{"formula": "Ni₄U₃Si₄", "sg": "Immm", "xc": "DFT (r2SCAN)", "enthalpy of formation [eV per atom]": -0.60}
{"formula": "NiAs-type NiBi", "sg": "P63/mmc", "xc": "DFT (r2SCAN)", "enthalpy of formation [eV per atom]": 0.03, "lab value": "formation enthalpy -7.4 kJ/mol, or -0.03835 eV/atom (298.15 K, solution calorimetry in liquid Bi)"}
{"formula": "RuZrSi", "sg": "P-62m", "xc": "DFT (r2SCAN)", "enthalpy of formation [eV per atom]": -0.99}
{"formula": "Sb₃Te₂", "sg": "C2/m", "xc": "r2SCAN+D4", "enthalpy of formation [eV per atom]": -0.06}